Computed values

| formula | space group | system | functional | remark | result | lab value |
|---|---|---|---|---|---|---|
| germanium monosulfide (GeS) | #36 | - | rev-vdW-DF2 | - | computed smallest direct gap 0.943 eV | GeS (Pnma): smallest direct gap = 1.59 eV (single crystal, 295 K, photoreflectance) |
| GaCdZr4 | #97 | +1% strain applied along the [110] axis | r2SCAN | - | density of states within about 0.2 eV of the Fermi energy 0.993 states/eV per atom; elastic strain energy 0.391 meV per atom; uniaxial stress (+ tensile, − compressive) 0.885 GPa | - |
| Sn2Ca6NF | #225 | - | HSE06 | - | computed Eg 0.62 eV | - |
| In3CuN2S2 | #115 | - | r2SCAN | - | enthalpy of formation -0.34 eV atom⁻¹ | - |
| SbP3 | #155 | at the lattice parameters of AsP3 | PBEsol | - | density of states within about 0.2 eV of the Fermi energy 0.456 states/eV per atom; mean magnitude of the group velocity on the Fermi surface 6.043 10⁵ m/s | - |
| CsCl-type PdMn | - | under biaxial strain of -1% in the (110) plane | r2SCAN | not the ground state; without LO-TO splitting | highest Γ-point phonon frequency 218 1/cm | - |
| Zr2YN3 | #139 | - | HSE12 | - | density of states within about 0.2 eV of the Fermi energy 0.188 states/eV per atom | - |
| MoHfSe2Te2 | #156 | - | PBEsol+DMFT | - | largest long-lived d-shell local moment in the paramagnetic state 0.395 μ_B; maximum instantaneous local moment of a d shell 1.927 μ_B; quasiparticle mass renormalization 1.138 | - |
| Cr4NbZr | #216 | - | r2SCAN | - | ρ 7.566 g/cm^3; average nearest-neighbor distance 2.617 Å; unit-cell parameter a 7.008 Å; average of the 16 shortest interatomic distances from the Zr site 2.938 Å | - |
| Li8Cr | #139 | at the lattice parameters of CrAu8 | AM05 | - | density of states within about 0.2 eV of the Fermi energy 0.419 states/eV per atom; spin polarisation near the Fermi level -11.24 %; largest local magnetic moment (spin contribution) 3.967 μ_B | - |
| CoSn2 | I4/mcm | +1.5% uniaxial strain along [110] | HSE06 | without LO-TO splitting | highest Γ-point phonon frequency 234 1/cm | - |
| HgAu2SiS2Se2 | #42 | - | HSE06 | - | computed smallest direct gap 0.477 eV; hole effective mass mh* harmonically averaged over directions 0.180 m0 | - |